First-principles data

Ca$_2$W$_2$N$_5$ (space group C2/m, monoclinic), at the lattice parameters of Sr$_2$W$_2$N$_5$; DFT-r2SCAN; DOS near E$_F$ (about ±0.2 eV): 0.211 states/eV per atom
Ni (space group Fm-3m), +1% biaxial strain in the (110) plane; OFR2; DOS near E$_F$ (about ±0.2 eV): 1.494 states/eV per atom; mean magnitude of the group velocity on the Fermi surface: 3.009 10⁵ m/s; spin polarisation of the electronic states near the Fermi level: -78.26 %; highest spin moment of any atom: 0.683 μB; E$_{strain}$: 2.584 meV per atom; average in-plane normal stress (+ tensile, − compressive): 4.234 GPa; vs measured: unstrained Ni (Fm-3m): ordered moment 0.6 μB (for Ni, reduced to saturation at 0 K)
FeCo3Ni4 (space group Immm); OFR2; DOS near E$_F$ (about ±0.2 eV): 0.984 states/eV per atom; spin polarisation of the electronic states near the Fermi level: -71.55 %; highest spin moment of any atom: 2.735 μB
Sr3CoN3 (space group Cmcm); MACE-MPA-0 (machine-learned potential); isotropic shear modulus μ (Hill approximation): 31.47 GPa; VRH-averaged elastic modulus E: 80.45 GPa; ν (Hill average): 0.278; longitudinal acoustic velocity (polycrystalline average): 4.601 km s⁻¹; polycrystalline shear wave velocity: 2.550 km s⁻¹; Debye temperature (elastic): 323.7 K
Nb$_9$AsO$_{25}$ (space group P4/n, tetragonal), +3% uniaxial deformation along [110]; DFT-HSE06; calculated band gap: 3.72 eV
Sc$_6$Zn$_5$In (space group Cmmm, orthorhombic); DFT (LDA); calculated band gap: 0.00 eV
Lu$_4$SnSiS$_2$ (space group I$\bar{4}$m2, tetragonal); SevenNet-0 (machine-learned potential); compression modulus: 84 GPa
AsTe$_2$ (space group C2/m, monoclinic); HSE06+D3(BJ) (remark: doubtful: the k-points may have missed a band edge, or a crossing of bands); calculated band gap: 0.48 eV
In$_6$Al$_3$GaP$_{10}$ (space group Pm, monoclinic), -4.5% equibiaxial strain in (100); DFT-PBEsol; electron effective mass m*: 0.38 m_0
FeAuSb$_4$ (space group P2/m, monoclinic), -3% equibiaxial strain in (001); PET-OMat-S (machine-learned potential); E$_{strain}$: 15.87 meV per atom; average in-plane normal stress (+ tensile, − compressive): -3.715 GPa
W$_2$MoSe$_4$Te$_2$ (space group P3m1, trigonal); HSE06+D3(BJ); calculated minimum direct band gap: 1.304 eV
Ti$_3$SbTe$_6$ (space group R$\bar{3}$, rhombohedral), at the lattice parameters of Ti$_3$VTe$_6$; DFT-PBEsol; calculated band gap: 0.00 eV
IrAl$_2$ (space group Fm$\bar{3}$m, cubic), +2% uniaxial deformation along [111]; DFT-HSE06; calculated band gap: 0.00 eV
W$_2$Co$_3$PtNi$_2$ (space group Pmm2, orthorhombic); DFT-PBEsol; DOS near E$_F$ (about ±0.2 eV): 0.795 states/eV per atom; isotropic shear modulus μ (Hill approximation): 118.8 GPa; VRH-averaged elastic modulus E: 313.9 GPa; ν (Hill average): 0.321; longitudinal acoustic velocity (polycrystalline average): 5.521 km s⁻¹; polycrystalline shear wave velocity: 2.832 km s⁻¹
NiAs-type IrSb; DFT-r2SCAN; calculated band gap: 0.00 eV
Ta$_4$AuC$_2$As (space group P$\bar{6}$m2, hexagonal), +1.6% equibiaxial strain in (0001); DFT-r2SCAN; cell parameter a: 3.312 Å; cell length c: 12.47 Å; density ρ: 14.29 g/cc; mean nearest-neighbor separation: 2.350 Å; shortest Ta–neighbor distance in the first coordination shell: 2.200 Å; largest Ta–ligand distance in the first coordination shell: 2.235 Å
Ge$_2$STe (space group R3m, rhombohedral), -1.5% equibiaxial strain in (0001); optB88-vdW; E$_{strain}$: 3.109 meV per atom; average in-plane normal stress (+ tensile, − compressive): -1.287 GPa
BaPbSnBiO$_6$ (space group F$\bar{4}$3m, cubic); DFT-PBEsol; DOS near E$_F$ (about ±0.2 eV): 0.111 states/eV per atom
MnCoZn$_6$ (space group Fm$\bar{3}$m, cubic); DFT-r2SCAN; calculated band gap: 0.00 eV
ZrNiGa (space group P6$_3$/mmc, hexagonal); PBEsol+DMFT; maximum PM-phase persistent d-shell moment: 0.100 μB; largest instantaneous d-shell magnetic moment: 1.042 μB; quasiparticle mass renormalisation: 1.165
Sc$_2$Co$_3$Al (space group P6$_3$/mmc, hexagonal); PBEsol+DMFT; maximum PM-phase persistent d-shell moment: 0.264 μB; largest instantaneous d-shell magnetic moment: 1.438 μB; quasiparticle mass renormalisation: 1.442
Bi$_2$YInO$_6$ (space group Pc, monoclinic), +2.4% equibiaxial strain in (001); DFT-HSE06; calculated band gap: 4.13 eV
Sc$_2$Hf$_2$O$_7$ (space group Fd$\bar{3}$m, cubic); r²SCAN0; calculated minimum direct band gap: 4.979 eV
ScAuAl (space group P$\bar{6}$2c, hexagonal), +1.6% equibiaxial strain in (10$\bar{1}$0); DFT-HSE06; volume per atom: 18.8 Å³ per atom